formula	space group	functional	remark	formation energy [eV per atom]	experimental value
WVC2	Amm2, #38	LDA	doubtful: it includes the strain energy of another functional's geometry	-0.22	-
BaMgB2O5	C2, #5	r2SCAN+D3(BJ)	-	-2.93	-
CoCuGa2	I-4m2	GGA-PBEsol	-	-0.18	-
KCuO	Cmcm, #63	HSE	-	-1.02	-
Cd6Se2TeS3	P1, #1	PBEsol+D3(BJ)	doubtful: it includes the strain energy of another functional's geometry	-0.52	-
LaPbS2Cl	P21/m	r2SCAN+rVV10	-	-1.82	-
Fe3Ni3Sb2As	P-6, #174	HSE	not the ground state	-0.14	-
Rb2SnH6	Fm-3m, #225	AM05	doubtful: it includes the strain energy of another functional's geometry	-0.08	-
NbMoSi4C6	Pmm2, #25	MACE-MPA-0 (machine-learned potential)	-	-0.07	-
Sr2GaGe	Amm2, #38	PET-MAD-S 1.6 (machine-learned potential)	-	-0.65	-
MgNb2O6	C2/m	MACE-MPA-0 (machine-learned potential)	-	-2.77	MgNb2O6 (Pbcn): formation enthalpy = -2576 kJ/mol (powder, DSC heat of reaction of MgO with Nb2O5)
As2S2Se	R-3m, #166	rVV10	-	-0.14	-
Pb2CdSnTe4	P2/m, #10	GGA-PBEsol	-	-0.32	-
MoSSe	P3m1, #156	r2SCAN+D3(BJ)	-	-0.90	-
Cs2MgPbSeS3	Cm, #8	GGA-PBEsol	-	-0.90	-
Sc2CuPdAl2	C2/m, #12	r²SCAN	-	-0.68	-
AgInSnO4	I-4, #82	HSE	-	-1.11	-
CuCo2Al3	P4/mmm, #123	PET-OMat-S (machine-learned potential)	-	-0.48	-
ordered Hf0.5Ti1.5Ge	I4mm, #107	r²SCAN	-	-0.67	-
Na4ZnP2	R-3m, #166	PET-OMat-S (machine-learned potential)	-	-0.41	-
CoRh3As4	Pm	GGA-PBEsol	-	-0.46	-
ZrMoSe2Te2	P3m1, #156	RPA@r2SCAN	-	-0.71	-
Ca2Ir2ZnSi	P4mm, #99	revTPSS	-	-0.56	-
Hg3Zn3Se4Te2	Cm, #8	LDA	doubtful: it includes the strain energy of another functional's geometry	-0.33	-
Cs6Ag3AuI2	I4mm, #107	SCAN	doubtful: it includes the strain energy of another functional's geometry	-0.65	-
LaBiCu2O2Te2	P4mm	WC	doubtful: it includes the strain energy of another functional's geometry	-1.24	-
KAcPb2Se4	I4/mmm, #139	PET-MAD-S 1.6 (machine-learned potential)	-	-1.33	-
CuPt7Ge2	Cm, #8	SevenNet-0 (machine-learned potential)	-	-0.23	-
Sn4S2SeTe	C2/m	HSE	-	-0.32	-
Sr2CuInO3Se	P4/nmm	GGA-PBEsol	-	-1.86	-
Mg2Zn2SeTe3	Cm	r2SCAN+D3(BJ)-ATM	doubtful: it includes the strain energy of another functional's geometry	-0.85	-
VNi2Ag	P4/mmm, #123	HSE	-	0.13	-